DFT results

Formula	Space group	Theory	Result	experiment
Pd₄Ti₄ZrHf₃	I4mm	PET-OMat-S (machine-learned potential)	Voigt–Reuss–Hill shear modulus 49.67 GPa; aggregate Young's modulus Y (VRH) 132.3 GPa; max. Γ phonon freq. (computed cell) 259.1 cm⁻¹; ΔH_mix relative to ZrTiPd (P4/mmm) and HfTiPd (P4/mmm) 0.527 meV atom⁻¹; Poisson's ratio (Voigt–Reuss–Hill average) 0.332; longitudinal wave speed cL in a polycrystal 4.533 km s⁻¹	-
Zn₆HgCdTe₇Se	Cm	MACE-MPA-0 (machine-learned potential)	Voigt–Reuss–Hill shear modulus 18.47 GPa; aggregate Young's modulus Y (VRH) 48.55 GPa; max. Γ phonon freq. (computed cell) 193.5 cm⁻¹; ΔH_mix relative to CdHgZn₆Te₈ (Cm) and CdHgZn₆Se₈ (Cm) 9.212 meV atom⁻¹; Poisson's ratio (Voigt–Reuss–Hill average) 0.314; longitudinal wave speed cL in a polycrystal 3.469 km s⁻¹	-
CrLiRb₂Br₆	P-3m1	PET-OMat-S+D3(BJ) (machine-learned potential)	Voigt–Reuss–Hill shear modulus 5.13 GPa; aggregate Young's modulus Y (VRH) 13.86 GPa; elastic stiffness c11 32.63 GPa; elastic stiffness c12 10.59 GPa; elastic stiffness c13 3.89 GPa; elastic stiffness c33 37.10 GPa	-
SnAgY₂	P4/mmm	PET-MAD-S 1.6 (machine-learned potential)	Voigt–Reuss–Hill shear modulus 24.75 GPa; aggregate Young's modulus Y (VRH) 65.41 GPa; elastic stiffness c11 94.63 GPa; elastic stiffness c12 28.84 GPa; elastic stiffness c13 56.04 GPa; elastic stiffness c33 79.89 GPa	-
AlSc₂Y₃N₆	C2/m	PBEsol	Voigt–Reuss–Hill shear modulus 122.1 GPa; aggregate Young's modulus Y (VRH) 301.4 GPa; Poisson's ratio (Voigt–Reuss–Hill average) 0.234; longitudinal wave speed cL in a polycrystal 8.174 km s⁻¹; isotropic aggregate VS 4.817 km s⁻¹; θD^el 688.5 K	-
cubic SrTiO3	Pm-3m	LDA	Voigt–Reuss–Hill shear modulus 124.5 GPa; aggregate Young's modulus Y (VRH) 309.7 GPa; elastic stiffness c11 381.4 GPa; elastic stiffness c12 110.9 GPa; elastic stiffness c44 117.9 GPa; Poisson's ratio (Voigt–Reuss–Hill average) 0.243	shear modulus = 117 GPa (cubic perovskite), Young's modulus = 285 GPa, C11 = 311.6 GPa (cubic perovskite, single crystal, 295 K, resonant ultrasound spectroscopy), C12 = 102.7 GPa (single crystal, 300 K), C44 = 120.8 GPa (cubic perovskite, single crystal, 295 K, resonant ultrasound spectroscopy), Poisson's ratio = 0.24
Zn₆Ir₂Mg	R-3m	PET-OMat-S (machine-learned potential)	Voigt–Reuss–Hill shear modulus 58.83 GPa; aggregate Young's modulus Y (VRH) 153.1 GPa; elastic stiffness c11 220.4 GPa; elastic stiffness c12 105.1 GPa; elastic stiffness c13 65.09 GPa; elastic stiffness c33 244.7 GPa	-
Zn₄SeTe₂S	Cm	Stillinger-Weber (force field)	Voigt–Reuss–Hill shear modulus 33.13 GPa; aggregate Young's modulus Y (VRH) 87.74 GPa; max. Γ phonon freq. (computed cell) 409.9 cm⁻¹; ΔH_mix relative to Zn₄SeTe₃ (Cm) and Zn₄SeS₃ (Cm) 25.94 meV atom⁻¹; Poisson's ratio (Voigt–Reuss–Hill average) 0.324; longitudinal wave speed cL in a polycrystal 4.936 km s⁻¹	-
Mo₅TiTa₃	Cm	PET-OMat-S (machine-learned potential)	Voigt–Reuss–Hill shear modulus 65.28 GPa; aggregate Young's modulus Y (VRH) 177.6 GPa; max. Γ phonon freq. (computed cell) 246.9 cm⁻¹; ΔH_mix relative to Ti₄Mo₅ (Fmmm) and Ta₄Mo₅ (Fmmm) -0.449 meV atom⁻¹; Poisson's ratio (Voigt–Reuss–Hill average) 0.360; longitudinal wave speed cL in a polycrystal 5.010 km s⁻¹	-
AuCaSb	P6₃mc	PET-MAD-S 1.6 (machine-learned potential)	Voigt–Reuss–Hill shear modulus 27.67 GPa; aggregate Young's modulus Y (VRH) 69.75 GPa; elastic stiffness c11 124.9 GPa; elastic stiffness c12 66.69 GPa; elastic stiffness c13 24.23 GPa; elastic stiffness c33 42.81 GPa	-
cubic Mg₂Ge	-	vdW-DF	Voigt–Reuss–Hill shear modulus 44.42 GPa; aggregate Young's modulus Y (VRH) 103.8 GPa; elastic stiffness c11 112.7 GPa; elastic stiffness c12 22.06 GPa; elastic stiffness c44 43.81 GPa; Poisson's ratio (Voigt–Reuss–Hill average) 0.169	shear modulus = 46.9 GPa (single crystal, isotropic average of measured single-crystal elastic constants), C11 = 117.9 GPa, C12 = 23 GPa, C44 = 46.5 GPa
AgAuZr₂	P4/mmm	EAM (force field)	Voigt–Reuss–Hill shear modulus 25.77 GPa; aggregate Young's modulus Y (VRH) 72.31 GPa; elastic stiffness c11 178.1 GPa; elastic stiffness c12 86.82 GPa; elastic stiffness c13 114.7 GPa; elastic stiffness c33 132.2 GPa	-
Sr4PbS5	I4/mmm	PET-MAD-S 1.6 (machine-learned potential)	Voigt–Reuss–Hill shear modulus 34.28 GPa; aggregate Young's modulus Y (VRH) 84.83 GPa; elastic stiffness c11 97.65 GPa; elastic stiffness c12 45.51 GPa; elastic stiffness c13 19.07 GPa; elastic stiffness c33 121.5 GPa	-
In₁₂NiCo₃	Amm2	PET-OMat-S (machine-learned potential)	Voigt–Reuss–Hill shear modulus 30.05 GPa; aggregate Young's modulus Y (VRH) 78.23 GPa; max. Γ phonon freq. (computed cell) 222.9 cm⁻¹; ΔH_mix relative to CoIn₃ (P42/mnm) and NiIn₃ (P42/mnm) 0.782 meV atom⁻¹; Poisson's ratio (Voigt–Reuss–Hill average) 0.302; longitudinal wave speed cL in a polycrystal 3.669 km s⁻¹	-
Ba3Ag7In2	R-3m	PET-OMat-S (machine-learned potential)	Voigt–Reuss–Hill shear modulus 5.12 GPa; aggregate Young's modulus Y (VRH) 14.59 GPa; Poisson's ratio (Voigt–Reuss–Hill average) 0.426; longitudinal wave speed cL in a polycrystal 2.357 km s⁻¹; isotropic aggregate VS 0.844 km s⁻¹; θD^el 95.27 K	-
Sr₄CaCdP₂Bi₂	P4/mmm	SevenNet-l3i5 (machine-learned potential)	Voigt–Reuss–Hill shear modulus 20.69 GPa; aggregate Young's modulus Y (VRH) 53.55 GPa; elastic stiffness c11 84.67 GPa; elastic stiffness c12 21.32 GPa; elastic stiffness c13 22.30 GPa; elastic stiffness c33 88.72 GPa	-